Benchmark for rock-salt PuSe

Bulk modulus. Experiment gives 98 GPa. Calculations give 62.82 GPa with rVV10, 63.67 GPa with MACE-MPA-0 (machine-learned potential) and 75.64 GPa with PBEsol.

Lattice constant a. Measurements give 5.775 Å (300 K). Calculations give 5.769 Å with PBEsol.

Volume. Measurements give 24.05 Å³/atom (diffraction). Calculations give 24.06 Å³/atom with PBEsol, 25.35 Å³/atom with MACE-MPA-0 (machine-learned potential), 26.18 Å³/atom with r²SCAN, 24.79 Å³/atom with rMS-RPBEl and 26.33 Å³/atom with rVV10.